r²SCAN predicts that rhombohedral Ca₄TeSe₃ [R3m, rhombohedral] has an incompressibility of 33 GPa.
PBEsol predicts that orthorhombic CrHfB₄ [Cmmm, orthorhombic] has a magnetic moment per atom of 0.0 μ_B/atom.
When PtO2 (Pa-3) is measured, the bulk modulus is 314 GPa. r²SCAN gives CaCl2-type platinic oxide an incompressibility of 237 GPa.
r²SCAN predicts that the (101̄) surface of triclinic Al₃Sr₃N₅ [P1̄, triclinic] has a surface energy γ of 0.9 J m⁻².
r2SCAN+U+rVV10 predicts that HoCrTeO6 [P-31c] (remark: 4f moments left out) has a magnetic moment per atom of 0.0 μ_B/atom.
r2SCAN+rVV10, from the Fermi surface predicts that rhombohedral Pd₂Y₃ [R3̄, rhombohedral] has an average plasma frequency of 1.90 eV.
r²SCAN gives tetragonal InSc [P4/mmm, tetragonal] an E_f of -0.6 eV atom⁻¹.
r²SCAN predicts that Fe5Co4Ge [R-3m] has a rigidity modulus of 113 GPa and a tensile modulus of 287 GPa.
r2SCAN+rVV10 gives the (201) surface of orthorhombic Ga₃LaCaS₇ [Cmm2, orthorhombic] (remark: may be polar) a surface energy γ of 0.7 J m⁻².
phonons alone in r2SCAN, at 300 K predicts that orthorhombic Cu₂Sr₃Si₃ [Cmcm, orthorhombic] has an electron λ_mfp (300 K, r2SCAN, any SOC correction applied) of 3.6 nm and a phonon-limited electrical resistivity at 300 K (r2SCAN, including any spin-orbit correction) of 77.58 micro-ohm cm.
r2SCAN+rVV10 predicts that beta-AgVO3 [Cm] has an E_f of -1.9 eV atom⁻¹.
Boltzmann equation in the hybrid HSE06 gives CaO3 [Aea2] a HSE06 BTE fraction of phonon thermal conductivity arising from intermode tunneling at 300 K of 12.71 %, a κ_L,max/κ_L,min at 300 K (HSE06, BTE) of 1.07, a HSE06 Boltzmann-transport lattice thermal conductivity κ_l along the poorest-conducting direction at 300 K of 3.07 W/mK, a mean phonon Γ/ω (HSE06, 300 K) of 6.4 % and a κ_l,avg (HSE06, T = 300 K) of 3.14 W/mK.